First-principles data

When tetragonal Cs2TeCl4I2 (I4/mmm) (at 4.5 GPa) is calculated with r²SCAN+rVV10, the volume is 30.2 Å³/atom.
In experiments on unstrained Au3In (Pmmn), the volume is 17.98 Å³/atom (diffraction). We ran MACE-MPA-0 (machine-learned potential) on orthorhombic Au3In (Pmmn) (-0.75% biaxial strain in the (001) plane) and found that its volume is 18.9 Å³/atom.
We ran HSE06 hybrid DFT on orthorhombic Na4Be4AsP3 (Imm2) and found that its volume is 17.5 Å³/atom.
When orthorhombic Nb2TiMo (Cmm2) is calculated with r2SCAN meta-GGA, the volume is 17.0 Å³/atom.
Experimentally, ScB2 (P6/mmm) has a volume of 10.08 Å³/atom (diffraction). When AlB2-type ScB2 (P6/mmm) is calculated with r2SCAN meta-GGA, the volume is 10.1 Å³/atom.
When orthorhombic Pb4GeSn3 (Amm2) is calculated with r2SCAN meta-GGA, the volume is 36.9 Å³/atom.
We ran vdW-DF-cx on trigonal TiZr3SSe7 (P3m1) and found that its volume is 23.7 Å³/atom.
When Ti2TaVC4 (P2/m) is calculated with r2SCAN meta-GGA, the volume is 10.1 Å³/atom.
We ran PET-MAD-S 1.6 (machine-learned potential) on monoclinic Mg2AgZn2Hg (C2/m) and found that its volume is 18.0 Å³/atom.
We ran r2SCAN meta-GGA on trigonal Pb2CdS2Se (P-3m1) and found that its volume is 25.3 Å³/atom.
We ran HSE06 hybrid DFT on tetragonal MoRu2Ni2 (I4mm) and found that its volume is 12.6 Å³/atom.
We ran mBEEF on rhombohedral ScYO3 (R-3) and found that its volume is 13.3 Å³/atom.
As measured, ZrCo2 (Fd-3m) has a volume of 13.89 Å³/atom (diffraction). When C15 ZrCo2 (Fd-3m) is calculated with vdW-DF-cx, the volume is 13.2 Å³/atom.
When tetragonal TiSi4C5 (I-4m2) is calculated with DFT (PBEsol), the volume is 10.9 Å³/atom.
We ran LDA+U on hexagonal AgCuGa2O4 (P-6m2) and found that its volume is 11.0 Å³/atom.
We ran DFT (PBEsol) on CuAu-I GaAlAs2 and found that its volume is 22.8 Å³/atom.